{"compound": "GaP", "expt.": "Poisson's ratio 0.31 (single crystal), Knoop hardness 945 kgf/mm², or 9.27 GPa (300 K), longitudinal speed of sound 6.33 km/s, transverse speed of sound 3.75 km/s, Debye temperature 445 K (zincblende)", "method": "PBEsol", "Poisson's ratio (Hill)": 0.242, "Vickers hardness predicted by an empirical model [GPa]": 8.012, "longitudinal sound speed in the polycrystalline material [km/s]": 6.123, "speed of sound (shear waves, polycrystal) [km/s]": 3.571, "elastic-constant Debye temperature TD [K]": 433.7}
{"compound": "Pd", "system": "P = 6 GPa", "expt.": "Pd (Fm-3m) at ambient pressure: band gap 0 eV (a metal, no gap)", "method": "r2SCAN", "calculated Eg [eV]": 0.0}
{"compound": "rock salt CaS", "space_group": "Fm-3m", "expt.": "band gap 4.41 eV", "method": "GW (G0W0@PBEsol)", "calculated Eg [eV]": 4.0}
{"compound": "trigonal Ag3Sb", "space_group": "P-3m1", "expt.": "Ag3Sb (Pmm2): volume 18.93 Å³/atom (diffraction)", "method": "PBEsol", "cell volume per atom [Å^3/atom]": 19}